{"compound": "zinc-blende ZnS", "space_group": "F-43m", "system": "under 3 GPa pressure", "method": "Stillinger-Weber (force field)", "V/N [Å3/atom]": 19.2, "measured": "ZnS (F-43m) at ambient pressure: volume = 19.84 Å³/atom (diffraction)"}
{"compound": "EuFe4Pt4Al4", "space_group": "I4/mmm", "method": "PBE+U", "V/N [Å3/atom]": 15.8}